* Mo3Ni intermetallic (Pm-3m, #221), at the lattice parameters of Fe3Ni: PBEsol mean Fermi velocity 7.852 10⁵ m/s, shear modulus (Hill average) 230.0 GPa, Young's modulus (Hill average) 627.2 GPa, elastic constant C11 900.1 GPa, elastic constant C12 700.2 GPa, elastic constant C44 397.5 GPa
* MgO (F-43m): optB88-vdW+U (remark: without LO-TO splitting) highest zone-center phonon 501 cm-1 [lab value: MgO (rocksalt, Fm-3m): highest zone-centre phonon = 396.5 cm⁻¹ (single crystal, 295 K, infrared reflectance)]
* RbSn2PCl6 (P4/mmm, #123): LDA density of states within about 0.2 eV of the Fermi level 1.408 states/eV per atom
* strontium mercury tin oxide (SrHg2SnO5) (P3m1, #156): PBE+D3(BJ) (remark: doubtful) density of states within about 0.2 eV of the Fermi level 0.119 states/eV per atom
* LaYSc2O6 (P3m1): WC electron effective mass 1.48 m_e
* ruthenium oxide (Ru2O3) (R-3c, #167): PBEsol volume 10 Å³/atom
* potassium mercury oxide (K2HgO2) (I4/mmm, #139), ε_[110] = -1%, uniaxial: PBEsol lowest optical phonon at the zone centre (negative if imaginary) 81.28 cm⁻¹, mean electronic relative permittivity 3.176, long-wavelength refractive index (mean over directions) 1.782
* gallium aluminum arsenide (GaAl3As4) (Cm, #8), shear strain of +4.5% between the [001] and [010] directions: LDA hole mass (harmonic mean over directions) 0.222 m_e, energy relative to the unstrained cell 5.860 meV/atom, shear stress 1.860 GPa
* Ba2YCu3O8 (P4/mmm), +2% biaxial strain in the (001) plane: r2SCAN volume 13 Å³/atom
* CsSrCl3 (P1): PBE formation energy -2.3 eV/atom
* barium vanadium sulfide (BaVS3) (P6_3/mmc, #194): PBEsol density of states within about 0.2 eV of the Fermi level 0.720 states/eV per atom, spin polarisation near the Fermi level 81.65 %, largest spin moment on one atom 0.700 μB
* ruthenium cobalt nickel silicide (RuCoNi2Si8) (R3m, #160): r2SCAN density of states within about 0.4 eV of the Fermi level 0.245 states/eV per atom
* Zr2SSe3, ultrathin sheet, at the lattice parameters of Mo2SSe3: PBE work function 5.3 eV
* Pb6S3SeTe2 (C2/m, #12), under uniaxial strain of +1.6% in the [100] direction, other dimensions fixed: PET-OMAD-S (machine-learned potential) energy relative to the unstrained cell 1.450 meV/atom, uniaxial stress, positive in tension 1.010 GPa
* Al4SbP3 (P-43m, #215): PBEsol bulk modulus 76 GPa
* HfTiN2O (Cm, #8): PBEsol calculated band gap 1.5 eV
* magnesium thallium iron fluoride (MgTl2FeF7) (Imma, #74): PBE+U lattice constant a 7.740 Å, lattice constant b 10.80 Å, lattice constant c 8.388 Å
* Sr2HfMnO6 (P4/mmm), +1.2% biaxial strain in the (001) plane: PBEsol (remark: not the ground state) largest spin moment on one atom 2.710 μB, energy relative to the unstrained cell 4.019 meV/atom, mean in-plane stress, positive in tension 4.353 GPa
* B2NP (P3m1, #156): PET-OMat-S (machine-learned potential) (remark: without LO-TO splitting) highest zone-center phonon 960 cm-1
* gallium arsenide (GaAs) (R-3m, #166): PBEsol elastic constant C44 36.44 GPa, Poisson's ratio (Hill average) 0.239, Vickers hardness (empirical estimate) 6.127 GPa, longitudinal speed of sound in a polycrystal 4.762 km/s, transverse speed of sound in a polycrystal 2.789 km/s, elastic Debye temperature 323.6 K [lab value: GaAs (F-43m): Poisson's ratio = 0.244 (isotropic average of measured elastic constants), Knoop hardness = 750 kgf/mm² (300 K), longitudinal speed of sound = 5.24 km/s, transverse speed of sound = 3.35 km/s (single crystal, 300 K, piezoelectrically active shear mode), Debye temperature = 362 K (273.2 K, calorimetric)]
* Sn2HfGeN4 (Cm, #8): HSE06@PBE calculated band gap 1.7 eV
* rhombohedral BiFeO3 (R3c, #161), ε_[0001] = +1%, uniaxial: r2SCAN (remark: not the ground state) magnetic moment 1.0 μB/atom [lab value: BiFeO3 (perovskite): saturation moment per atom = 0.01 μB (in a saturating field, 5 K, weak ferromagnetism of canted antiferromagnet, epitaxial film, SQUID magnetometry)]
* cadmium mercury telluride (CdHg4Te5) (R3m, #160): PBE formation energy -0.3 eV/atom
* strontium mercury oxide (SrHgO2) (Pnma, #62): PBEsol formation energy -1.6 eV/atom
* InAl3NAs3 (Cm, #8), +3% (001) biaxial strain: PBEsol energy relative to the unstrained cell 11.54 meV/atom, mean in-plane stress, positive in tension 2.971 GPa
* cesium indium selenide (CsIn4Se3) (P4/mmm, #123): RPBE density of states at the Fermi level 0.378 states/eV per atom
* barium aluminum silicide (Ba3Al2Si2) (Immm, #71), under biaxial strain of +3% in the (100) plane, other dimensions fixed: r2SCAN calculated band gap 0.0 eV
* BiSbTe3 (R3m): PBE (remark: doubtful: it includes the strain energy of another functional's geometry) formation energy -0.2 eV/atom
* scandium indium aluminum nitride (ScInAl2N4) (P2/m, #10), +1% (001) biaxial strain: PET-OMat-S (machine-learned potential) energy relative to the unstrained cell 3.105 meV/atom, mean in-plane stress, positive in tension 4.665 GPa
* L12 ScIr3 (Pm-3m, #221): PET-OMat-S (machine-learned potential) bulk modulus 219 GPa
* hexagonal CdS: LAK elastic constant C33 91.10 GPa, elastic constant C44 16.19 GPa, Poisson's ratio (Hill average) 0.361, longitudinal speed of sound in a polycrystal 4.258 km/s, transverse speed of sound in a polycrystal 1.986 km/s, elastic Debye temperature 223.0 K [lab value: C33 = 94.8 GPa (greenockite, single crystal, 298 K, constant electric field), C44 = 14.3 GPa (hexagonal, single crystal), Poisson's ratio = 0.38 (hexagonal, polycrystal, 293 K), longitudinal speed of sound = 4.5 km/s (single crystal, 300 K, piezoelectrically active mode), transverse speed of sound = 1800 m/s (hexagonal, class 6mm, piezoelectrically stiffened shear mode v4D), Debye temperature = 216 K (calorimetric, low-temperature limit, T = 0; Mn impurity present)]
* BiAsN2F2 (C2/c), +4.5% shear strain between [001] and [010]: PBE+D3 calculated band gap 2.1 eV